Calculated properties

[DFT (r2SCAN)] As4ReRh3 in Pm, No. 6: shortest distance from Rh to its first shell of neighbours = 2.452 Å, longest distance from Rh to its first shell of neighbours = 3.070 Å
[DFT (r2SCAN)] As2BaCu4 in R-3m, No. 166: lattice constant a = 4.191 Å, lattice constant c = 24.72 Å, density = 7.172 g/cm³, mean distance to the nearest neighbour = 2.567 Å, shortest distance from Cu to its first shell of neighbours = 2.432 Å, longest distance from Cu to its first shell of neighbours = 3.096 Å [observed: a = 4.234, c = 24.475 Å (diffraction)]
[MACE-MPA-0 (machine-learned potential)] C4Cr2SiZr in P3m1, No. 156: bulk modulus = 148 GPa
[DFT (PBEsol)] C4Nb6TaW in P3m1, No. 156: energy of formation = -0.52 eV per atom
[r²SCAN+SOC] Pt3Ag5 in Cmmm (remark: doubtful: it includes the strain energy of another functional's geometry): energy of formation = 0.02 eV per atom
[DFT (r2SCAN)] Mg2YSbO6 in R3, +1.2% shear strain between [0001] and [1-100]: calculated band gap = 4.18 eV
[rev-vdW-DF2] S4Sb4Si3Sn in P1, No. 1: volume = 27.1 Å³ per atom
[RS-DDH] NiO in R-3m, No. 166, +1.5% uniaxial deformation along [1-100], cell otherwise fixed: net moment = 0.00 μB per atom
[hybrid DFT (HSE06)] PbS5Sr4 in I4/m, No. 87: calculated smallest direct gap = 3.069 eV
[DFT (PBEsol)] C6La3Ni2 in I4/mmm, No. 139: energy of formation = 0.76 eV per atom
[DFT (LDA)] MoNbNi2Ti4 in P4/mmm, No. 123: density of states within about 0.2 eV of the Fermi level = 1.005 states/eV per atom
[AM05] YAlCO in P63mc: calculated band gap = 1.36 eV
[DD-RSH-CAM] Ba4O5Pb in I4, No. 79: calculated smallest direct gap = 4.550 eV
[HSE03] Co3Pd2Ge3 in P3m1: density of states within about 0.2 eV of the Fermi level = 0.384 states/eV per atom, spin polarisation near the Fermi level = -57.04 %, largest spin moment on one atom = 1.978 μB
[DFT (LDA)] Ag2NiSn in P3m1, No. 156 (remark: doubtful): mean Fermi velocity = 5.915 10⁵ m/s
[vdW-DF3-opt2] CdO in Fm-3m, +2% biaxial strain in the (001) plane: density of states within about 0.2 eV of the Fermi level = 0.193 states/eV per atom, mean Fermi velocity = 2.312 10⁵ m/s, energy relative to the unstrained cell = 5.848 meV/atom, mean in-plane stress, positive in tension = 3.450 GPa
[MS2] Al3CuP2Se2 in P-4m2, No. 115: calculated smallest direct gap = 1.157 eV
[PET-OMat-S (machine-learned potential)] BFe6Si2 in P-62m, No. 189, +3% biaxial strain parallel to (0001), zero out-of-plane strain: energy relative to the unstrained cell = 25.66 meV/atom, mean in-plane stress, positive in tension = 11.97 GPa
[DFT (r2SCAN)] Co3Ni in P-6m2, No. 187, 8 GPa: density of states within about 0.2 eV of the Fermi level = 0.728 states/eV per atom, mean Fermi velocity = 3.824 10⁵ m/s, spin polarisation near the Fermi level = -66.21 %, largest spin moment on one atom = 1.810 μB
[DFT (PBEsol)] Hf2O8TiV in C222, No. 21, +1% (100) biaxial strain: volume = 12.5 Å³ per atom
[DFT (r2SCAN)] La4GePTe2 in Imma, Imma order with 62% unlike pairs: energy of formation = -1.68 eV per atom
[DFT (LDA)] SbAs3Te6 in P21/m (remark: doubtful: it includes the strain energy of another functional's geometry): energy of formation = 0.04 eV per atom
[HSE06+D3(BJ)] CdTe in Pnma, No. 62: volume = 31.4 Å³ per atom [observed: CdTe (F-43m): volume 34.01 Å³/atom (diffraction)]
[PBEsol+SOC] AgHfZr in I4mm, No. 107: density of states within about 0.2 eV of the Fermi level = 0.524 states/eV per atom